DFT results

At the GGA-PBEsol level, Cu2O [Pn-3m] (-1.5% biaxial strain in the (001) plane) shows a cell volume per atom of 13 Å³ per atom. Measurements on unstrained Cu2O (Pn-3m) find a volume of 12.96 Å³/atom (diffraction). At the PW91 level, hexagonal K<sub>3</sub>Sb shows a cell volume per atom of 44 Å³ per atom. When it is measured, the volume is 42.02 Å³/atom (diffraction). According to AM05, rock salt VC [Fm-3m] has a second-order elastic constant C<sub>44</sub> of 195.2 GPa, a Poisson's ratio (Voigt–Reuss–Hill average) of 0.219, a longitudinal wave velocity of the polycrystalline aggregate of 10.24 km s⁻¹, a transverse acoustic velocity v<sub>T</sub> in polycrystalline form of 6.141 km s⁻¹ and a Θ<sub>D</sub> (elastic) of 981.2 K. In experiments on it, the Poisson's ratio is 0.22 (298 K). According to SevenNet-l3i5 (machine-learned potential), Ge1 Ni2 Si1 [Pmn2<sub>1</sub>] has a cell volume per atom of 13 Å³ per atom. According to PET-OMat-S (machine-learned potential), tantalum tungsten oxide (TaW<sub>2</sub>O<sub>8</sub>) [Amm2] (remark: without LO-TO splitting) has a highest optical phonon frequency at Γ of 873 cm-1. At the GGA-PBE level, Ba3Ti3O8 [C2/m] shows a magnetic moment per atom of 0.1 Bohr magnetons per atom. According to r²SCAN, strontium lead zirconium oxide (SrPbZr<sub>2</sub>O<sub>6</sub>) [P4/mmm] has a computed smallest valence-to-conduction band gap at the same k-point of 3.594 eV. According to GGA-PBEsol, C1 N1 Ta4 [P31m] ((0001) plane strained biaxially by -0.5%) has an out-of-plane strain ε<sub>⊥</sub> for the (0001) orientation of 0.386 %. According to PBE0@PBE, gallium aluminum oxide (GaAlO<sub>3</sub>) [Cm] (ε_[100] = +3%, uniaxial) has a computed band gap of 5.4 eV. In the lab, GaAlO3 (alloy, R-3c) shows a band gap of 6.45 eV (film, XPS energy-loss onset). At the GGA-PBE level, Nb5As4 [I4/m] shows a density of states within about 0.2 eV of the Fermi energy of 0.422 states/eV per atom. At the PBE+D3 level, As2 O9 Si3 [P6<sub>3</sub>/m] shows a cell volume per atom of 14 Å³ per atom. According to GGA-PBE, the Fe-Pt-Ni compound FePt<sub>2</sub>Ni [Pmmm] (ε_[001] = +2.4%, uniaxial) has a density of states within about 0.2 eV of the Fermi energy of 1.012 states/eV per atom, an average band velocity magnitude at E<sub>F</sub> of 3.183 10⁵ m/s, a spin polarization near the Fermi level of -43.80 % and a maximum spin magnetic moment on a single atom of 3.076 Bohr magnetons.